| Compound | Symmetry | Case | Theory | Remark | Result | lab value |
|---|---|---|---|---|---|---|
| rhombohedral gold iridium sulfide (AuIrS2) | R-3m, #166 | - | r²SCAN0 | - | computed smallest direct gap 3.453 eV | - |
| TiHf3Mo2C3 | P3m1 | on the lattice of TiNb3Mo2C3 | optPBE-vdW | - | density of states within about 0.2 eV of the Fermi level 0.969 states/eV per atom | - |
| rhombohedral ordered Sn0.375Si0.625 | R3m, #160 | at 4 gigapascals | MACE-MPA-0 (machine-learned potential) | without LO-TO splitting | highest zone-center phonon 430 cm-1 | - |
| tetragonal zinc gallium tin nitride (ZnGa2SnN4) | I-4, #82 | - | MACE-MPA-0+D3(BJ) (machine-learned potential) | - | lowest optical phonon at the zone centre (negative if imaginary) 151.3 cm⁻¹ | - |
| trigonal Zr4Pt2CN | P-3m1, #164 | - | r²SCAN+SOC | - | density of states within about 0.2 eV of the Fermi level 0.691 states/eV per atom | - |
| Ca6AgAuGa4 | I4/mmm | - | PET-OMat-S (machine-learned potential) | - | shear modulus (Hill average) 23.25 GPa; Young's modulus (Hill average) 58.25 GPa; elastic constant C11 75.94 GPa; elastic constant C12 9.16 GPa; elastic constant C13 32.29 GPa; elastic constant C33 53.85 GPa | - |
| trigonal Cs3Br2I | P-3m1, #164 | - | HSE | - | density 3.592 g/cm³; mean distance to the nearest neighbour 3.726 Å; lattice constant a 5.298 Å; lattice constant c 13.04 Å; mean distance from the Br site to its 6 nearest neighbours 3.698 Å | - |
| rhombohedral MgZn4Se2Te3 | R3m, #160 | [1-100] axis strained uniaxially by +1% | GGA-PBEsol | - | computed smallest direct gap 0.588 eV | - |
| tetragonal lanthanum yttrium scandium antimonide (La3YSc4Sb4) | I4mm, #107 | [001], [100] shear strain component = +5.4% | rev-vdW-DF2 | - | computed band gap 0.00 eV | - |
| tetragonal intermetallic ZrTiLiIn | P4mm, #99 | - | GGA-PBEsol | - | lowest optical phonon at the zone centre (negative if imaginary) 133.1 cm⁻¹ | - |
| tetragonal lanthanum silver silicide (LaAgSi) | I41md, #109 | - | r²SCAN+SOC | - | density of states within about 0.2 eV of the Fermi level 0.651 states/eV per atom | - |
| rhombohedral GeTe | - | - | LDA | - | formation energy -0.07 eV/atom | formation enthalpy -49.5 kJ/mol (powder, 298 K) |
| orthorhombic intermetallic Ni3Ag | Pmm2, #25 | - | r²SCAN | - | density of states within about 0.4 eV of the Fermi level 1.065 states/eV per atom; spin polarisation near the Fermi level -71.44 %; largest spin moment on one atom 0.797 μB | - |
| LaOs2Al2B | P4/mmm | - | MACE-MPA-0 (machine-learned potential) | - | formation energy -0.55 eV/atom | - |
| monoclinic intermetallic Zr8AgAuIn2 | C2/m, #12 | - | r²SCAN+SOC | - | volume 21.7 Å³/atom | - |
| tetragonal indium gallium phosphide (InGa2P3) | I-4m2, #119 | +3% (001) biaxial strain, out-of-plane dimension fixed | GGA-PBEsol | - | energy relative to the unstrained cell 18.79 meV/atom; mean in-plane stress, positive in tension 4.584 GPa | - |
| beta-PbF2 | - | - | r²SCAN | - | lattice constant a 5.919 Å; density 7.853 g/cm³; mean distance to the nearest neighbour 2.563 Å; mean distance from Pb to its 8 nearest neighbours 2.563 Å | a = 5.94 Å, density 7.763 g/cm³ (fluorite, single crystal, 291 K) |
| ScCN2F | Cmcm | - | PET-OMAD-S (machine-learned potential) | - | lowest optical phonon at the zone centre (negative if imaginary) 146.1 cm⁻¹ | - |
| cubic yttrium aluminum fluoride (YAlF6) | Fm-3m, #225 | +3% (001) biaxial strain, out-of-plane dimension fixed | BLYP | - | lowest optical phonon at the zone centre (negative if imaginary) 78.27 cm⁻¹; mean electronic relative permittivity 1.920; long-wavelength refractive index (mean over directions) 1.386; birefringence (extraordinary less ordinary index) -0.005 | - |
| orthorhombic intermetallic K2CuBi | Cmcm, #63 | - | HSE | - | computed band gap 1.22 eV | - |
| tetragonal intermetallic Hf2IrAg | P4/mmm, #123 | - | HSE | - | computed band gap 0.00 eV | - |
| Cs2KNa3F6 | C2 | - | GGA-PBEsol | without LO-TO splitting | highest zone-center phonon 334 cm-1 | - |
| trigonal niobium hafnium carbide (NbHf5C6) | P-3m1, #164 | - | PET-OMAD-S (machine-learned potential) | - | formation energy -0.96 eV/atom | - |
| monoclinic intermetallic Fe2Mn3Ni | C2/m, #12 | - | PET-OMat-S (machine-learned potential) | not the ground state; without LO-TO splitting | highest zone-center phonon 273 cm-1 | - |
| hexagonal yttrium hafnium boride (YHfB4) | P6/mmm, #191 | (2,2) superlattice | PET-OMAD-S (machine-learned potential) | - | volume 10.7 Å³/atom | - |
| orthorhombic intermetallic Nb11Ru | Immm, #71 | - | HSE | - | density of states within about 0.4 eV of the Fermi level 0.888 states/eV per atom | - |
| tetragonal intermetallic WPd4 | I4/mmm, #139 | - | MACE-MPA-0 (machine-learned potential) | - | bulk modulus 194 GPa | - |
| orthorhombic ordered GaP0.8As0.2 | Imm2, #44 | - | GGA-PBEsol | - | hole mass (harmonic mean over directions) 0.206 m_e; shear modulus (Hill average) 51.17 GPa; Young's modulus (Hill average) 126.9 GPa; Poisson's ratio (Hill average) 0.240; Vickers hardness (empirical estimate) 7.726 GPa | - |
| Ti3AlN2 MAX phase | - | - | AM05 | - | density of states within about 0.4 eV of the Fermi level 0.460 states/eV per atom | - |
| tetragonal Lu2SiSe | P4/mmm, #123 | - | GGA-PBEsol | - | resistivity at 300 K 16.9 μΩ cm | - |
| triclinic MgIn2Se2S2 | P1, #1 | - | GGA-PBEsol | - | formation energy -0.76 eV/atom | - |
| MgPbSn2Te4 | P2/m | +3% biaxial strain in the (001) plane | r²SCAN | - | lattice constant a 7.950 Å; lattice constant b 4.613 Å; lattice constant c 7.596 Å; density 6.227 g/cm³; mean distance to the nearest neighbour 3.147 Å; shortest distance from Pb to its first shell of neighbours 3.220 Å | - |